DFT results

[rev-vdW-DF2] Cu3N in Pm-3m: mean atomic volume = 14.1 Å³/atom; vs lab value: volume = 13.87 Å³/atom (diffraction)
[DFT (LDA)] CdZn3Te4 in P-4m2, biaxial ε∥ = -1.6%, (001) plane: mean atomic volume = 28.9 Å³/atom